{"formula": "Cr3 Cs1 S3", "sg": "P63/m, #176", "xc": "PBE", "volume per atom [Å³/atom]": 22}
{"formula": "N4 O1 U5", "sg": "P-1, #2", "xc": "r2SCAN", "volume per atom [Å³/atom]": 15}
{"formula": "Ca1 Cl3 Na1", "sg": "Cmcm, #63", "xc": "PBEsol", "volume per atom [Å³/atom]": 26}
{"formula": "Cr1 F3", "sg": "Fd-3m, #227", "xc": "r2SCAN", "volume per atom [Å³/atom]": 16}
{"formula": "Ag4I3Br", "sg": "I4/mmm", "xc": "r2SCAN+rVV10", "volume per atom [Å³/atom]": 27}
{"formula": "Ce1 Ni2", "sg": "Fd-3m, #227", "xc": "PBE", "volume per atom [Å³/atom]": 16, "lab value": "volume 15.71 Å³/atom (diffraction)"}
{"formula": "Ca1 Nb2 O4", "sg": "Pc, #7", "xc": "r2SCAN", "volume per atom [Å³/atom]": 13, "lab value": "Ca1 Nb2 O4 (Pbcm): volume 12.55 Å³/atom (diffraction)"}
{"formula": "Li2 Np1 O3", "sg": "Cmmm, #65", "xc": "r2SCAN", "volume per atom [Å³/atom]": 13}